With r²SCAN+D3(BJ), we obtain for ZrNb2Se4Te2 [P3m1] a volume per atom of 25 Å³/atom.
With HSE06, we obtain for Ga2S2Te [I41md] a volume per atom of 26 Å³/atom.
Calculations on trigonal TiHg2Cu3 [P-3m1] with PBEsol yield a volume per atom of 15 Å³/atom.
With SevenNet-l3i5 (machine-learned potential), we obtain for rhombohedral ZrNb5N6 [R32] a volume per atom of 11 Å³/atom.
With PET-OMat-S (machine-learned potential), we obtain for orthorhombic CdSiPBi [I212121] (-1.2% strain applied along the [010] axis) a volume per atom of 28 Å³/atom.
With PBEsol, we obtain for orthorhombic Pt2AgZn [Pmmm] a volume per atom of 15 Å³/atom.
With r2SCAN, we obtain for tetragonal HfMo2N [P4/nmm] a volume per atom of 14 Å³/atom.
Calculations on hexagonal Ag5Sn [P-62m] with PBEsol yield a volume per atom of 18 Å³/atom.
With LDA, we obtain for trigonal GaAl3P3Sb [P3m1] a volume per atom of 22 Å³/atom.
With r2SCAN, we obtain for MoZn2Al [P4/mmm] a volume per atom of 14 Å³/atom.
Calculations on tetragonal MgHf2Ti [P4/mmm] with HISS+SOC yield a volume per atom of 21 Å³/atom.
With rev-vdW-DF2, we obtain for monoclinic AgAlSeTe [Cc] a volume per atom of 28 Å³/atom.
Calculations on trigonal HfZr4S3Se7 [P3m1] (+1% strain applied along the [11-20] axis) with rVV10 yield a volume per atom of 25 Å³/atom.
With r²SCAN+rVV10, we obtain for tetragonal SrNiRuGe2 [I-4m2] (+1.5% biaxial strain parallel to (001)) a volume per atom of 18 Å³/atom.
Calculations on orthorhombic Zr3Ti3MnCo2Pd3 [Cmm2] with PBEsol (remark: doubtful: it relaxed to a cell whose proportions differ from the given one's by over 8%) yield a volume per atom of 15 Å³/atom.
Calculations on monoclinic Sc4AsSb2Bi [P2/m] with SCAN+rVV10 yield a volume per atom of 24 Å³/atom.
Calculations on rhombohedral La2PtAu [R-3m] with OFR2 yield a volume per atom of 28 Å³/atom.
With vdW-DF2, we obtain for FeB-type titanium monosilicide [Pnma] a volume per atom of 16 Å³/atom.
Calculations on Ba4Si3GeO12 [P1] with r2SCAN yield a volume per atom of 16 Å³/atom.
Calculations on tetragonal Sr4Sb2O [I4mm] with r2SCAN yield a volume per atom of 31 Å³/atom.
Calculations on orthorhombic Cs2Rb2AuI3 [Cmmm] with WC yield a volume per atom of 48 Å³/atom.
Calculations on cubic Pd3In [Pm-3m] (-1% strain applied along the [001] axis) with r2SCAN yield a volume per atom of 16 Å³/atom.
With PET-MAD-S 1.6 (machine-learned potential), we obtain for TiCu4Al [F-43m] a volume per atom of 13 Å³/atom.
Calculations on tetragonal germanium(IV) oxide [I4/m] with r2SCAN yield a volume per atom of 11 Å³/atom. As measured, GeO2 (P42/mnm) has a volume of 9.23 Å³/atom (diffraction).